First-principles data

Experimentally, TiO2 (P21/c) has a volume of 8.68 Å³/atom (diffraction).
Task: estimate the PBE result for baddeleyite-type TiO2 (P21/c).
Answer: volume 10.0 Å³/atom

Task: estimate the PET-MAD-S 1.6+D3(BJ) (machine-learned potential) result for Nb4As3P (C2) (+1.6% biaxial strain in the (010) plane).
Answer: energy relative to the unstrained cell 7.905 meV/atom and mean in-plane stress, positive in tension 4.782 GPa

Q: What does PET-OMat-S (machine-learned potential) give for Ga3Al2N2Sb3 (No. 8)?
A: The volume is 20.5 Å³/atom.

Q: What does MACE-MPA-0 (machine-learned potential) give for La2FeAlO6 (P4/mmm)?
A: The elastic constant C44 is 107.1 GPa.

Q: What does PET-MAD-S 1.6 (machine-learned potential) give for SrMgS2 (No. 166) (+2% uniaxial strain along [11-20])?
A: The lowest optical phonon at the zone centre (negative if imaginary) is 128.4 cm⁻¹.

Q: What does rev-vdW-DF2 give for CdHg3S3Te (No. 25)?
A: The calculated band gap is 0.00 eV.

Q: What does PBEsol give for TaNbN (P3m1) (-1% uniaxial strain along [0001])?
A: The volume is 13.3 Å³/atom.

Q: What does optB88-vdW give for WMo3Se5Te3 (No. 156)?
A: The calculated band gap is 0.25 eV.